Calculated properties

Q: What does DFT (PBEsol) give for ordered CuGa₂S₃I₀.₅Br₀.₅ [P1] (at 4.5 GPa)?
A: The calculated minimum direct band gap is 0.897 eV.

Task: estimate the hybrid DFT (HSE06) result for Ba8Sn3GeP8 [P1] (-2.4% biaxial strain in the (001) plane, other dimensions held).
Answer: calculated minimum direct band gap 0.836 eV

Q: What does r2SCAN+D3(BJ)-ATM give for Ge₂H₆O₂Se [Cmcm]?
A: The calculated minimum direct band gap is 2.961 eV.

Task: estimate the r2SCAN+D3(BJ) result for C₄H₂₀Cl₆Ir₂O₆ [P-1] (+1.5% uniaxial strain along [100]).
Answer: calculated minimum direct band gap 2.511 eV

Q: What does hybrid DFT (HSE06) give for Pb2CdSn2S5 [R-3m] (+1% biaxial strain in the (0001) plane, other dimensions held)?
A: The calculated minimum direct band gap is 0.703 eV, the E_strain is 1.876 meV atom⁻¹ and the average in-plane normal stress (+ tensile, − compressive) is 1.331 GPa.

Task: estimate the r2SCAN+rVV10 result for GeH₃Cl [Cmc2₁] (+2% biaxial strain in the (001) plane).
Answer: calculated minimum direct band gap 5.388 eV

Q: What does evGW0@r2SCAN give for ordered In₀.₂₅Ga₀.₂₅Al₀.₅N [P3m1]?
A: The calculated minimum direct band gap is 2.518 eV.

Q: What does mBEEF give for AgCNS [C2/c] (-1.5% uniaxial strain along [100])?
A: The calculated minimum direct band gap is 3.063 eV.

Task: estimate the hybrid DFT (HSE06) result for ZnPo [P63mc] (+2% biaxial strain in the (0001) plane).
Answer: calculated minimum direct band gap 0.325 eV, E_strain 6.203 meV atom⁻¹ and average in-plane normal stress (+ tensile, − compressive) 1.844 GPa

Task: estimate the RS-DDH result for SiNH6F [R3m].
Answer: calculated minimum direct band gap 8.786 eV

Task: estimate the DFT (PBEsol) result for ordered Li₀.₅Na₀.₅BiS₂ [P2/m].
Answer: calculated minimum direct band gap 1.421 eV

Q: What does HSE06+D3(BJ) give for Ti₃PtS₈ [P-3m1] (on the lattice of Hf3PtS8)?
A: The calculated minimum direct band gap is 1.135 eV.

Experimentally, unstrained SrAl2O4 (P21) has a band gap of 6.5 eV.
Q: What does DFT (r2SCAN) give for SrAl2O4 [P21] (-1.5% biaxial strain in the (100) plane, other dimensions held)?
A: The calculated minimum direct band gap is 5.138 eV.

Q: What does DFT (LDA) give for CSi₅ [R32] (remark: doubtful: the gap is so narrow that the bands may be crossed or inverted)?
A: The calculated minimum direct band gap is 0.878 eV.

Q: What does r2SCAN+rVV10 give for YBrClI [P-1]?
A: The calculated minimum direct band gap is 2.995 eV.

Q: What does hybrid DFT (HSE06) give for ordered In₀.₈Ga₀.₂As₀.₂Sb₀.₈ [Imm2] (-1.6% biaxial strain in the (001) plane)?
A: The calculated minimum direct band gap is 0.218 eV.

Q: What does hybrid DFT (HSE06) give for ordered Sn₀.₅Si₀.₅N [Ima2]?
A: The calculated minimum direct band gap is 2.236 eV.

Q: What does DFT (PBEsol) give for Na3LiB4C4 [P-6m2] (remark: doubtful: the gap is so narrow that the bands may be crossed or inverted)?
A: The calculated minimum direct band gap is 0.880 eV.

Task: estimate the hybrid DFT (HSE06) result for CsIF₆ [R-3m].
Answer: calculated minimum direct band gap 5.266 eV and median energy of optical excitations 9.643 eV

Q: What does hybrid DFT (HSE06) give for AlIn2GaP3Sb [Pm] (-0.8% biaxial strain in the (001) plane)?
A: The calculated minimum direct band gap is 1.099 eV, the E_strain is 1.543 meV atom⁻¹ and the average in-plane normal stress (+ tensile, − compressive) is -1.245 GPa.

Experiment gives N2 (Pa-3) an optical gap of 8.5 eV (film, 6 K, VUV absorption).
Task: estimate the HSE06+D3 result for N [Immm] (at 4.5 GPa).
Answer: calculated minimum direct band gap 9.204 eV and median energy of optical excitations 13.29 eV

Q: What does HSE12 give for Sr₄Zr₄O₁₁ [Amm2]?
A: The calculated minimum direct band gap is 1.524 eV.

Task: estimate the HSE06+D3 result for C₆F₂N₄S₂ [P2₁/c] (at 6 GPa).
Answer: calculated minimum direct band gap 2.046 eV

Task: estimate the hybrid DFT (HSE06) result for Hg₃Zn₃S₄Se₂ [P3m1] (+1.5% uniaxial strain along [11-20]).
Answer: calculated minimum direct band gap 0.694 eV, E_strain 0.929 meV atom⁻¹ and uniaxial stress (+ tensile, − compressive) 0.877 GPa